Computed values

## AlCl3 (C2/m, no. 12), -1% uniaxial strain parallel to [010]
PBE+D3(BJ) results
unit-cell edge length a: 5.953 Å
lattice constant b: 10.17 Å
unit-cell parameter c: 6.190 Å
density: 2.490 g/cm3
mean nearest-neighbor separation: 2.323 Å
d_min(Cl–first shell): 2.322 Å
experiment: AlCl3 (C2/m): a = 5.914, b = 10.234, c = 6.148 Å (diffraction structure refinement, on the paper's own axes); unstrained AlCl3 (C2/m): density 2.44 g/cm³ (288 to 298 K)

## GaPbTi6 (P-6m2, no. 187)
PBE results
unit-cell edge length a: 5.850 Å
unit-cell parameter c: 4.737 Å
density: 6.673 g/cm3
mean nearest-neighbor separation: 2.888 Å
d_min(Ga–first shell): 2.899 Å
largest Ga–ligand distance in the first coordination shell: 2.925 Å